Calculated properties

Calculations on LuCoC2 [Amm2] with revPBE yield a spin moment of Co of 0.00 μB.
When ScF3 (Pm-3m) is measured, a = 4.013 Å (300 K, diffraction). Calculations on the scandium fluoride ScF3 [Pm-3m] with AM05 yield a lattice constant a of 4.031 Å.
Measurements on CoTiO3 (R-3) find a formation enthalpy of -291.5 kcal/mol (298 K). Calculations on CoTiO3 [R-3] with r²SCAN+rVV10 yield a formation energy of -2.52 eV/atom.
Experiment gives Ba2InSbSe5 (Cmc21) a band gap of 1.92 eV (powder). Calculations on Ba2InSbSe5 [Cmc21] (after r2SCAN+rVV10 structural relaxation) with DD-r²SCANH with spin-orbit coupling yield a calculated band gap of 1.70 eV.
Experimentally, BaS (Fm-3m) has an electronic permittivity of 4.64 (rock-salt). With DFT-PBEsol, we obtain for rock salt BaS (after r2SCAN+rVV10 structural relaxation) (remark: on the structure from r²SCAN+rVV10) an electronic permittivity of 4.91.
Calculations on topaz-OH (Al2SiO4(OH)2) [Pnma] with BEEF-vdW yield a formation energy of -2.37 eV/atom.
Experiment gives BaLa2ZnO5 (I4/mcm) a static permittivity of 20.3 (polycrystal, microwave dielectric measurement). With HSEsol, we obtain for the barium lanthanum zinc oxide BaLa2ZnO5 [I4/mcm] a static dielectric constant of 28.8.
As measured, GaV4S8 (F-43m) has a band gap of 0.2 eV (single crystal, 300 K, extrapolation of the optical conductivity edge). Calculations on lacunar spinel GaV4S8 [F-43m] with r²SCANh yield a calculated least direct gap of 1.11 eV.
When LaAl3 (P63/mmc) is measured, a = 6.667, c = 4.616 Å (Ni3Sn type, X-ray powder diffraction). Calculations on D019 LaAl3 with HSE06+D3 yield a lattice constant a of 6.490 Å and a lattice constant c of 4.611 Å.
Experiment gives ScAl2 (Fd-3m) a = 7.58 Å (powder XRD). With vdW-DF-cx, we obtain for C15 ScAl2 a lattice constant a of 7.547 Å.
When RuSb2 (Pnnm) is measured, the smallest direct gap is 0.79 eV (orthorhombic marcasite-type, single crystal, along c, infrared reflectivity). Calculations on marcasite-type RuSb2 [Pnnm] with r²SCAN0 yield a calculated least direct gap of 1.69 eV.
Measurements on Cd4P2I3 (Pbca) find a = 12.654, b = 12.89, c = 12.725 Å (diffraction, on the paper's own axes). With LAK, we obtain for Cd4P2I3 [Pbca] a lattice constant a of 12.978 Å, a lattice constant b of 13.235 Å and a lattice constant c of 13.061 Å.